{"compound": "orthorhombic PtNi", "space_group": "Pmmn", "method": "DFT (LDA)", "net moment [μB/atom]": 0.5, "lab value": "Ni0.5Pt0.5 (alloy, Fm-3m): saturation moment per atom = 0.22 μB (average moment per atom)"}
{"compound": "triclinic C2H6N10S2", "space_group": "P-1", "system": "-0.5% biaxial strain in the (001) plane", "method": "PBE0-1/3", "calculated smallest direct gap [eV]": 4.794}
{"compound": "monoclinic NaCuMnSe2", "space_group": "Cm", "system": "+1.6% biaxial strain in the (001) plane, other dimensions held", "method": "DFT-PBEsol", "mean electron mass [m_e]": 0.17}
{"compound": "tetragonal TiIr2Ga", "space_group": "I4/mmm", "method": "vdW-DF-cx", "density of states within about 0.2 eV of the Fermi level [states/eV per atom]": 0.252, "mean Fermi velocity [10⁵ m/s]": 7.320}
{"compound": "Fe5Al3", "space_group": "Cmmm", "system": "-0.75% uniaxial strain along [001]", "method": "MEAM (force field)", "energy relative to the unstrained cell [meV/atom]": 0.377, "uniaxial stress, positive in tension [GPa]": -1.309}
{"compound": "cubic CTe2", "space_group": "Pa-3", "method": "evGW0@r2SCAN", "calculated smallest direct gap [eV]": 2.740}
{"compound": "rhombohedral CaSn2", "space_group": "R-3m", "method": "AM05", "remark": "doubtful: it includes the strain energy of another functional's geometry", "energy of formation [eV/atom]": -0.5}
{"compound": "hexagonal Zr2ZnC", "space_group": "P6_3/mmc", "method": "PET-MAD-S 1.6 (machine-learned potential)", "bulk modulus [GPa]": 112}
{"compound": "monoclinic HfZrO6", "space_group": "Pm", "method": "AK13", "median energy of the optical transitions [eV]": 9.376}
{"compound": "tetragonal Ga2CS", "space_group": "I-42d", "method": "SevenNet-l3i5 (machine-learned potential)", "shear modulus (Hill average) [GPa]": 43.84, "Young's modulus (Hill average) [GPa]": 113.3, "elastic constant C11 [GPa]": 131.7, "elastic constant C12 [GPa]": 76.72, "elastic constant C13 [GPa]": 72.98, "elastic constant C33 [GPa]": 114.5}
{"compound": "rhombohedral HfZr2Co9", "space_group": "R-3m", "method": "DFT-HSE06", "calculated band gap [eV]": 0.0}
{"compound": "tetragonal Cr2B", "system": "+2% biaxial strain in the (001) plane", "method": "MS-PBEl", "volume [Å³/atom]": 9, "lab value": "unstrained Cr2B (I4/mcm): volume = 9.67 Å³/atom (diffraction)"}